Simulation summary

When CrBr3 (R-3) is measured, the saturation moment per atom is 0.769 μB (rhombohedral layered, single crystal, 2 K, SQUID magnetometry). Within vdW-DF-C09, rhombohedral CrBr3 (chromium tribromide) (R-3) is found to have a net magnetic moment of 0.8 μB per atom.
rhombohedral MnSe (manganese selenide) (R-3m) (under an applied pressure of 6 GPa) was studied in HSE, where its net magnetic moment equals 0.0 μB per atom.
Within GGA-PBE, tetragonal NaLaRu2O6 (sodium lanthanum ruthenium oxide) (P4/mmm) is found to have a net magnetic moment of 0.1 μB per atom.
Within r²SCAN, monoclinic Mn-Fe compound MnFe3 (C2/m) (under an applied pressure of 2 GPa) is found to have a net magnetic moment of 2.8 μB per atom.
As measured, CoPt (P4/mmm) has a saturation moment per atom of 1.2 μB (magnetization). L11 CoPt was studied in LDA, where its net magnetic moment equals 1.0 μB per atom.
Within r²SCAN, B2 cobalt aluminide (in the CoGa lattice) is found to have a net magnetic moment of 0.1 μB per atom.
Within LDA, a freestanding sheet of FePS4 (in the NiPS4 lattice) is found to have a net magnetic moment of 0.2 μB per atom.
Within r²SCAN, trigonal ReSnS2Se2 (P3m1) is found to have a net magnetic moment of 0.4 μB per atom.
Experimentally, unstrained PdFe (disordered fcc, Fm-3m) has a saturation moment per atom of 1.5 μB (298 K, atomically disordered). tetragonal Pd-Fe compound PdFe (P4/mmm) (in the NiFe lattice) was studied in GGA-PBE, where its net magnetic moment equals 1.5 μB per atom.
cubic SmS (samarium monosulfide) (Fm-3m) was studied in SCAN, where its net magnetic moment equals 2.9 μB per atom.
cubic CuAlCr4S8 (copper aluminum chromium sulfide) (F-43m) was studied in GGA-PBE, where its net magnetic moment equals 0.9 μB per atom.
Within GGA-PBE, cubic SrVO3 (Pm-3m) (spins alternating (001) planes) (remark: doubtful) is found to have a net magnetic moment of 0.0 μB per atom.
Within AM05, hexagonal TiP (titanium phosphide) (P63/mmc) is found to have a net magnetic moment of 0.0 μB per atom.
Within GGA-PBE, tetragonal Ni8CN (P4/mmm) is found to have a net magnetic moment of 0.2 μB per atom.
Pb2SnRuO6 (P4/mmm) was studied in GGA-PBEsol (remark: doubtful), where its net magnetic moment equals 0.1 μB per atom.
Within GGA-PBE, tetragonal MnMoB2 (manganese molybdenum boride) (I-4m2) (in the WMoB2 lattice) is found to have a net magnetic moment of 0.5 μB per atom.
hexagonal Rb5MnSi2 (rubidium manganese silicide) (P63/mmc) was studied in GGA-PBE, where its net magnetic moment equals 0.0 μB per atom.
trigonal K2Ni4O7 (potassium nickel oxide) (P-31m) was studied in PBE+U, where its net magnetic moment equals 0.0 μB per atom.
Within revPBE, tetragonal Bi2RuAlO6 (bismuth ruthenium aluminum oxide) (P4/mmm) is found to have a net magnetic moment of 0.1 μB per atom.
Within GGA-PBEsol, orthorhombic CoNiB (cobalt nickel boride) (Ima2) is found to have a net magnetic moment of 0.1 μB per atom.
rhombohedral Fe3Au3O8 (iron gold oxide) (R32) (-3% equibiaxial strain in (0001)) was studied in TPSS, where its net magnetic moment equals 0.6 μB per atom.
Ni2SiO4 (Fd-3m) (spins ferromagnetic) was studied in B3LYP, where its net magnetic moment equals 0.6 μB per atom.
rhombohedral InFe3O6 (indium iron oxide) (R3) (+2% equibiaxial strain in (0001)) was studied in PBEsol+U, where its net magnetic moment equals 0.5 μB per atom.
tetragonal Pb2BiVO6 (lead bismuth vanadium oxide) (P4/mmm) was studied in HSE (remark: not the ground state), where its net magnetic moment equals 0.1 μB per atom.
tetragonal Fe-Co-Pd compound Fe2CoPd (P4/mmm) was studied in GGA-PBE, where its net magnetic moment equals 1.9 μB per atom.
Within GGA-PBEsol, orthorhombic Co-Pt-Pd compound Co4Pt3Pd (Pmmm) (under an applied pressure of 4 GPa) is found to have a net magnetic moment of 1.1 μB per atom.
trigonal Mn2AgF6 (manganese silver fluoride) (P321) was studied in r²SCAN, where its net magnetic moment equals 1.0 μB per atom.
Within GGA-PBE, BaCrSb2 (I4/mmm) (+0.75% uniaxial strain along [001]) is found to have a net magnetic moment of 0.0 μB per atom.
In experiments on MnNi2Sb (Fm-3m), the saturation moment per atom is 0.825 μB. Heusler MnNi2Sb (Fm-3m) was studied in GGA-PBEsol, where its net magnetic moment equals 1.0 μB per atom.
In the lab, Mn2Ni4InGa (alloy, Fm-3m) shows a saturation moment per atom of 1.034 μB (6 K, SQUID magnetometry). Mn2Ni4InGa (R-3m) was studied in r²SCAN, where its net magnetic moment equals 1.2 μB per atom.
rhombohedral FeNiHf2O6 (iron nickel hafnium oxide) (R3) (+3% equibiaxial strain in (0001)) was studied in GGA-PBEsol, where its net magnetic moment equals 0.6 μB per atom.
Within r²SCAN, a freestanding sheet of CuCl2 (copper(II) chloride) (uniaxial strain of +3% in the sheet plane, transverse to the shortest primitive vector, no Poisson relaxation) (remark: doubtful) is found to have a net magnetic moment of 0.3 μB per atom.